DFT results

europium hydride (EuH2) [Pnma, orthorhombic] by PBEsol → lattice parameter along the a axis 5.932 Å, unit-cell parameter b 3.628 Å, c-axis length 6.902 Å, density 6.886 g/cm³, mean nearest-neighbor separation 2.345 Å, minimum nearest-neighbour distance for Eu 2.285 Å; vs expt.: a = 6.239, b = 3.796, c = 7.196 Å (diffraction, on the paper's own axes)
titanium aluminum carbide (Ti2Al3C4) [P63/mmc, hexagonal] by r²SCAN → DOS within ~0.4 eV of E_F 0.152 states/eV per atom
zirconium lead oxide (ZrPb2O6) [C222, orthorhombic] by PBE → cell volume per atom 27 A^3/atom
As2 Ga2 In3 P3 [R3m, rhombohedral], P = 3 GPa by PBE → cell volume per atom 24 A^3/atom